Calculated properties

In experiments on unstrained CaS (Fm-3m), the smallest direct gap is 5.3 eV. Within PBE0, rock-salt CaS (space group Fm-3m) (+0.75% biaxial strain in the (001) plane) is found to have a calculated direct band gap of 5.061 eV. Experiment gives unstrained HfO2 (phase not stated) a smallest direct gap of 5.9 eV. Within GW (G₀W₀@PBE), HfO2 (space group P42/nmc) (+2% uniaxial strain along [001]) is found to have a calculated direct band gap of 6.261 eV. Within DFT (PBEsol), AgCuCl2 (space group R-3m) (at 16 GPa) is found to have a calculated direct band gap of 0.577 eV. Within r2SCANh, Al4P2AsSb (space group #8) is found to have a calculated direct band gap of 1.673 eV. Experimentally, MgSiAs2 (I-42d) has a band gap of 1.83 eV. Within DFT (PBE), MgSiAs2 (space group #33) is found to have a calculated direct band gap of 1.490 eV. Zn2HgCdTe4 (space group #8) (+3% [010] uniaxial strain) was studied in HSE06@PBE, where its calculated direct band gap equals 0.972 eV. Al6P5As (space group P-4m2) was studied in DFT (PBEsol), where its calculated direct band gap equals 1.362 eV. In the lab, unstrained SiO2 (P42/mnm) shows an optical gap of 8.75 eV (single crystal, 290 K, optical absorption threshold). SiO2 (space group #180) (+2% [0001] uniaxial strain) was studied in HSE06@PBE, where its calculated direct band gap equals 7.623 eV. Within WC, LaH2F (space group #191) ([11-20] axis strained by +1.6%, remaining dimensions unchanged) is found to have a calculated direct band gap of 2.357 eV. Within DFT (PBEsol), ScCdInO4 (space group R3m) (+2.4% biaxial strain in the (0001) plane, other dimensions held) is found to have a calculated direct band gap of 1.168 eV. SnHfSrBaO6 (space group #216) (+0.75% [110] uniaxial strain) was studied in HSE06@PBE, where its calculated direct band gap equals 5.874 eV. α-GeTe (space group #160) was studied in HSE06@PBE, where its calculated direct band gap equals 0.742 eV.